Calculated properties

Task: estimate the r2SCAN+D3(BJ)-ATM result for Bi3S3O2 (I4/mmm) (+1.5% uniaxial strain along [100]).
Answer: energy relative to the unstrained structure 1.444 meV atom⁻¹ and uniaxial stress (tension positive) 1.501 GPa

Task: estimate the PET-OMat-S (machine-learned potential) result for NiZnAl (Imma).
Answer: incompressibility 110 GPa

Q: What does MACE-MPA-0 (machine-learned potential) give for ordered CdSiP0.5Sb1.5 (C2)?
A: The lowest Γ-point phonon frequency excluding acoustic modes (imaginary reported as negative) is 35.99 cm^-1.

Task: estimate the r²SCAN result for Ru3Al5 (Cmm2).
Answer: calculated density 6.532 g/cm^3, average nearest-neighbour interatomic distance 2.526 Å, cell length a 6.219 Å, unit cell dimension b 6.220 Å, c-axis length 5.759 Å and average Ru-site bond length (12 nearest neighbors) 2.752 Å

Task: estimate the PET-OMAD-S (machine-learned potential) result for Zn2Ge2Bi3As (C2) (on the lattice of Zn2Sn2Bi3As) (remark: without LO-TO splitting).
Answer: top zone-centre optical mode 200 cm^-1

Task: estimate the PET-MAD-S 1.6 (machine-learned potential) result for La2CuAu (Amm2) (remark: without LO-TO splitting).
Answer: top zone-centre optical mode 124 cm^-1

Q: What does PBEsol give for Na2AgTlBr2Cl4 (P1)?
A: The effective mass of electrons is 0.51 m₀.

Q: What does MACE-MPA-0 (machine-learned potential) give for Ti3NbAl4 (C2)?
A: The Voigt–Reuss–Hill shear modulus is 68.42 GPa, the Young's modulus E in the Hill approximation is 174.6 GPa, the Poisson's ratio (Voigt–Reuss–Hill average) is 0.276, the longitudinal sound speed in the polycrystalline material is 7.113 km/s, the transverse elastic wave velocity in the polycrystal is 3.959 km/s and the θD from elastic constants is 516.9 K.

Q: What does LDA give for PbSnTe2 (R3m) (remark: without LO-TO splitting)?
A: The top zone-centre optical mode is 140 cm^-1.
In the lab, Pb0.5Sn0.5Te (alloy, cubic rocksalt, Fm-3m) shows a highest zone-centre phonon of 41.13 cm⁻¹ (300 K, inelastic neutron scattering).

Task: estimate the r2SCAN0 result for CdHgZn2Te4 (I-4).
Answer: calculated smallest direct gap 2.168 eV

Task: estimate the PET-MAD-S 1.6 (machine-learned potential) result for RaNiBr6 (R-3m).
Answer: elastic constant C44 11.82 GPa, Poisson's ratio (Voigt–Reuss–Hill average) 0.283, longitudinal sound speed in the polycrystalline material 2.650 km/s, transverse elastic wave velocity in the polycrystal 1.458 km/s and θD from elastic constants 154.6 K

Q: What does HSE06 give for ZrTi5N6 (P4/mmm)?
A: The calculated energy gap is 0.00 eV.